crystal  symmetry  system  method  result  experimental value
ZrNb2VN4  Imm2  -  PBEsol+DMFT  largest persistent d-electron local moment in the paramagnet 0.518 Bohr magnetons; largest equal-time local magnetic moment of any d shell 1.773 Bohr magnetons; ratio of the quasiparticle effective mass to the band mass 1.401  -
rhombohedral NiRhF6  No. 148  -  r2SCAN+rVV10  max. atomic spin moment ms 1.806 Bohr magnetons  -
LiH2N  C2/c  sheet, 3 layers  r2SCAN+D3(BJ)  electron affinity 1.29 eV  -
trigonal HfPd3Ga2  No. 164  Li_Pd defect (next to 7 Ga, 1 Hf and 6 Pd), 1 of 18 replaced  r2SCAN+SOC  DOS near EF (about ±0.4 eV) 0.415 states/eV per atom  -
rhombohedral TaNb  No. 166  -  DFT-HSE06  speed of sound (longitudinal, polycrystalline) 4.822 km/s; vt (polycrystal) 2.299 km/s; elastic Debye temperature θD 291.5 K  TaNb (alloy, Im-3m): Debye temperature = 260 K (calorimetric, low-temperature specific heat)
tetragonal Zr4TiIn5  No. 123  -  DFT-HSE06  DOS near EF (about ±0.2 eV) 0.532 states/eV per atom  -
orthorhombic Al2MnWO8  No. 65  -  r2SCAN+rVV10  max. atomic spin moment ms 2.581 Bohr magnetons  -
monoclinic PbSn2S2Se  No. 4  -  evGW0@PBEsol  theoretical widest DOS gap near the Fermi level EF 0.453 eV; theoretical E_LUMO − E_HOMO 0.453 eV  -
(11-20) rhombohedral AgCl surface  No. 160  slab thickness = 10.4 Å  DFT-PBEsol  electron affinity 4.87 eV  AgCl (Fm-3m): electron affinity = 3 eV
(10-10) hexagonal Sr2Au3Ga6 surface  No. 189  slab thickness = 20.3 Å  DFT-HSE06  WF 3.40 eV  -
MnCoRh2Al4  I4mm  -  MACE-MPA-0 (machine-learned potential)  G_Hill 90.29 GPa; E_VRH 225.7 GPa; highest Gamma-point phonon wavenumber of the calculated cell 349.7 cm-1; E_mix (ref. MnCo3Al4 and MnRh3Al4, both P4/mmm) 17.13 meV atom⁻¹; Hill-averaged Poisson ratio 0.250; speed of sound (longitudinal, polycrystalline) 6.292 km/s  -
monoclinic Ca2IrAuIn4  No. 6  -  DFT-PBEsol  DOS near EF (about ±0.4 eV) 0.445 states/eV per atom  -
AgBS2  R3c  -  DD-r2SCANH  theoretical widest DOS gap near the Fermi level EF 3.217 eV; theoretical E_LUMO − E_HOMO 3.217 eV  -
trigonal Nb3WSi2C6  No. 156  Al_Si defect (site 1 of 2), 1 of 6 replaced  r2SCAN+SOC  ΔE_sub -0.56 eV  -
(110) tetragonal Nb5Pd4Au surface  No. 123  slab thickness = 3.9 Å  DFT (LDA)  WF 4.18 eV  -
(11-20) rhombohedral LaTlSeTe surface  No. 160  slab thickness = 6.7 Å  rSCAN  electron affinity 3.15 eV  -